Simulation summary

We ran DFT-r2SCAN on C₁₂H₂₈NiP₂Se₄ (No. 14) (at 6 GPa) and found that its calculated Eg^dir is 1.390 eV. We ran DFT-HSE06 on ZnSiS (P3m1) (on the lattice of HgSiS) and found that its calculated Eg^dir is 1.257 eV. We ran HISS on indium monoselenide (No. 12) (+1% uniaxial strain along [100]) and found that its calculated Eg^dir is 2.306 eV. Measurements on unstrained InSe (hexagonal layered) find a smallest direct gap of 1.4 eV. When AuBiO₂ (No. 194) is calculated with WC, the calculated Eg^dir is 1.459 eV. When Mg₂BeCd₃Te₆ (No. 156) (-1.5% biaxial strain in the (0001) plane) is calculated with mBJ, the calculated Eg^dir is 2.006 eV. When C2H8BrN (C2/m) (on the lattice of C2H8IN) is calculated with rVV10, the calculated Eg^dir is 4.327 eV. When Li₂SrGeSe₄ (No. 121) (at 2 GPa) is calculated with DFT-HSE06, the calculated Eg^dir is 2.202 eV and the median of the optical transition energies is 6.695 eV. When NaLiInSbS₄ (No. 10) is calculated with DFT-HSE06, the calculated Eg^dir is 2.165 eV and the hole effective mass (harmonic mean over directions) is 0.575 m₀. When ordered K₀.₅Na₀.₅Sr₀.₅Ca₀.₅I₃ (No. 146) (+2% uniaxial strain along [11-20], other dimensions held) is calculated with HSEsol, the calculated Eg^dir is 4.842 eV. When C₂H₈MgN₂O₄Se₂ (No. 14) (at 8 GPa) is calculated with optB86b-vdW, the calculated Eg^dir is 3.384 eV. When Ag₃NbS₂Se₂ (No. 35) is calculated with MN12-L, the calculated Eg^dir is 2.134 eV. We ran DFT-HSE06 on AlAsSSe3 (P1) (+1.6% uniaxial strain along [010]) and found that its calculated Eg^dir is 2.138 eV, its energy relative to the unstrained structure is 0.422 meV/atom and its longitudinal stress in uniaxial tension (+) or compression (−) is 0.306 GPa. We ran RS-DDH on C₁₀H₈P₃O₆V (No. 5) and found that its calculated Eg^dir is 1.432 eV. When PdSiS₂Se (No. 12) is calculated with r2SCAN+rVV10, the calculated Eg^dir is 1.501 eV. When NbSeSH (No. 160) (-1.5% uniaxial strain along [11-20]) is calculated with rVV10, the calculated Eg^dir is 1.867 eV. We ran DFT-HSE06 on lithium orthoniobate (No. 121) and found that its calculated Eg^dir is 7.093 eV and its hole effective mass (harmonic mean over directions) is 1.987 m₀. We ran rev-vdW-DF2 on ordered GaSe₀.₇₅S₀.₂₅ (No. 156) and found that its calculated Eg^dir is 0.799 eV. When Cu₃AsS₄ (No. 121) (at 4.5 GPa) is calculated with DFT-HSE06, the calculated Eg^dir is 1.107 eV. In experiments on Cu3AsS4 (I-42m) at ambient pressure, the band gap is 1.2 eV. We ran DD-PBE0 on Rb₂CaBr₄ (No. 139) and found that its calculated Eg^dir is 7.000 eV. We ran GW (G₀W₀@PBE) on sodium octafluorotantalate (No. 15) (-1% biaxial strain in the (100) plane) and found that its calculated Eg^dir is 9.094 eV. We ran DFT (LDA) on LiH₃O₂ (No. 12) (-0.75% biaxial strain in the (001) plane) and found that its calculated Eg^dir is 5.057 eV. We ran DFT-HSE06 on Y₃GaO₆ (No. 36) (+0.8% uniaxial strain along [100]) and found that its calculated Eg^dir is 5.543 eV, its energy relative to the unstrained structure is 0.910 meV/atom and its longitudinal stress in uniaxial tension (+) or compression (−) is 1.869 GPa. Measurements on unstrained Y3GaO6 (Cmc21) find a band gap of 5.49 eV (powder, UV-visible absorption). We ran mBJ on β-molybdenum disilicide (-1.5% uniaxial strain along [0001]) (remark: doubtful: the gap is so narrow that the bands may be crossed or inverted) and found that its calculated Eg^dir is 0.507 eV. When C₁₀H₉NO₂ (No. 4) (at 4 GPa) is calculated with r2SCAN+D4, the calculated Eg^dir is 2.893 eV.